DFT results

* Mg₁₄AgSb (space group P6̄m2, #187), uniaxial [0001] strain of +2%: r2SCAN meta-GGA density of states within about 0.4 eV of the Fermi level 0.349 states/eV per atom, energy relative to the unstrained cell 2.062 meV/atom, uniaxial stress, positive in tension 1.560 GPa
* Pb₃ZrTi₂O₉ (space group Cmm2, #35), uniaxial [010] strain of +2.4%: DFT (PBEsol) theoretical band gap 1.99 eV
* MgVB₃O₇ (space group Cmme, #67): r2SCAN meta-GGA largest spin moment on one atom 1.860 μB
* SiCO4 (space group P63mc): DFT (PBEsol) (remark: doubtful) theoretical band gap 5.83 eV
* Ga₃TeSeS, two-dimensional structure, strained +1.5% along both in-plane axes: DFT-LDA (remark: doubtful) hole mass (harmonic mean over directions) 3.712 m_e
* Hg₂PbP₂ (space group P4̄m2, #115), at 3 gigapascals: AM05 volume 21.7 Å³ per atom
* Fe2Sn (space group Cmmm): DFT (PBEsol) volume 14.0 Å³ per atom; vs experimental value: Fe2Sn (P63/mmc): volume = 13.45 Å³/atom (diffraction)
* ordered In₀.₇₅Ga₀.₂₅Se₀.₆₂₅S₀.₃₇₅ (space group Pm, #6), biaxially strained by -0.8% in the (001) plane: DFT-LDA electron effective mass 0.10 electron masses